## tetragonal PrCoMnSi2 (I-4m2)
PET-OMat-S (machine-learned potential) results
G_H: 68.33 GPa
Hill Young's modulus E_H: 169.4 GPa
single-crystal elastic constant C11: 207.5 GPa
single-crystal elastic constant C12: 66.89 GPa
single-crystal elastic constant C13: 80.37 GPa
single-crystal elastic constant C33: 126.4 GPa

## trigonal Ag2CuIn (P3m1)
PET-OMAD-S (machine-learned potential) results
G_H: 26.42 GPa
Hill Young's modulus E_H: 72.82 GPa
single-crystal elastic constant C11: 129.7 GPa
single-crystal elastic constant C12: 82.91 GPa
single-crystal elastic constant C13: 79.79 GPa
single-crystal elastic constant C33: 152.3 GPa

## monoclinic LiAsSe2 (C2/m)
PET-MAD-S 1.6 (machine-learned potential) results
G_H: 14.80 GPa
Hill Young's modulus E_H: 36.18 GPa
Poisson's ratio ν_H in the Hill approximation: 0.222
longitudinal sound speed in the polycrystalline material: 3.055 km/s
transverse sound velocity v_t of the polycrystalline aggregate: 1.825 km/s
elastic Debye temperature θ_D: 213.3 K

## tetragonal ordered Sc0.5Al0.5N (P4/mmm)
SevenNet-0 (machine-learned potential) results
G_H: 141.9 GPa
Hill Young's modulus E_H: 356.4 GPa
E_mix (ref. ScN and AlN, both Fm-3m): 166.1 meV atom⁻¹
Poisson's ratio ν_H in the Hill approximation: 0.256
longitudinal sound speed in the polycrystalline material: 10.27 km/s
transverse sound velocity v_t of the polycrystalline aggregate: 5.885 km/s

## monoclinic CoPdGe2 (P21)
MACE-MPA-0 (machine-learned potential) results
G_H: 35.56 GPa
Hill Young's modulus E_H: 94.91 GPa

## monoclinic Ti2Sn3S10 (C2/m)
MACE-MPA-0+D3(BJ) (machine-learned potential) results
G_H: 26.67 GPa
Hill Young's modulus E_H: 67.43 GPa

## cubic SnTe
SevenNet-l3i5 (machine-learned potential) results
G_H: 22.17 GPa
Hill Young's modulus E_H: 55.91 GPa
single-crystal elastic constant C11: 107.2 GPa
single-crystal elastic constant C12: 4.92 GPa
single-crystal elastic constant C44: 11.67 GPa
Poisson's ratio ν_H in the Hill approximation: 0.261
measured: shear modulus 20.8 GPa (isotropic average of measured elastic constants), Young's modulus 51.2 GPa (ultrasonic pulse echo), C11 109.3 GPa (cubic, 293 K), C12 2.1 GPa (cubic, 293 K), C44 11.33 GPa (rock salt, 300 K), Poisson's ratio 0.267 (isotropic average of measured elastic constants)

## monoclinic CdPb3Sn2S6 (Pm)
PET-MAD-S 1.6 (machine-learned potential) results
G_H: 20.58 GPa
Hill Young's modulus E_H: 53.18 GPa
highest zone-center phonon frequency of the computed cell: 241.3 cm-1
Poisson's ratio ν_H in the Hill approximation: 0.292
longitudinal sound speed in the polycrystalline material: 3.309 km/s
transverse sound velocity v_t of the polycrystalline aggregate: 1.793 km/s